B1 AgCl (+1.5% uniaxial strain parallel to [001]) was studied in r2SCAN+D4 (remark: without LO-TO splitting), where its highest-frequency Γ mode without LO–TO splitting equals 129 cm⁻¹. Experiment gives unstrained AgCl (Fm-3m) a highest zone-centre phonon of 119 cm⁻¹ (25 K, far-infrared reflection). Within PET-MAD-S 1.6 (machine-learned potential), Bi2GaIn (space group No. 156) (remark: without LO-TO splitting) is found to have a highest-frequency Γ mode without LO–TO splitting of 175 cm⁻¹. AgCoCuSn (space group No. 216) was studied in rSCAN, where its density of states within about 0.2 eV of the Fermi energy equals 0.298 states/eV per atom, its Fermi-surface average of v_F equals 7.565 10⁵ m/s, its near-E_F spin polarization equals -17.16 % and its highest spin magnetic moment among all atomic sites equals 1.524 μ_B. Ge2SiSn (space group No. 156) was studied in LDA, where its density of states within about 0.2 eV of the Fermi energy equals 0.100 states/eV per atom.